Calculations on Ca2SOCl2 (space group C2) with r²SCAN+D3(BJ) yield a volume of 22 Å³/atom.
Calculations on Cd5SSeTe3 (space group R3m) (R3m order with 7% unlike pairs) with DFT (PBEsol) yield a volume of 31 Å³/atom.
Calculations on ordered Mg0.5Cd0.5Se0.5Te0.5 (space group R3m) (biaxially strained by +2% in the (10-10) plane) with PET-MAD-S 1.6 (machine-learned potential) yield a volume of 31 Å³/atom.
With HSE06+D3, we obtain for Ge2S3H2 (space group R-3) (pressure: 1.5 GPa) a volume of 19 Å³/atom.
Calculations on AlNbO4 (aluminum niobium oxide) (space group Cmcm) with hybrid DFT (HSE06) yield a volume of 12 Å³/atom.
Experiment gives Mg2GeO4 (Fd-3m) at ambient pressure a volume of 10.01 Å³/atom (diffraction). With WC, we obtain for γ-Mg2GeO4 (pressure: 10 GPa) a volume of 10 Å³/atom.
With SevenNet-l3i5 (machine-learned potential), we obtain for Sc8Pt4Cu2ZnCd (space group P2/m) (-2.4% biaxial strain in the (001) plane) a volume of 18 Å³/atom.
Calculations on Ga2GeN (space group P63/mmc) (at 3 GPa) with DFT (r2SCAN) yield a volume of 14 Å³/atom.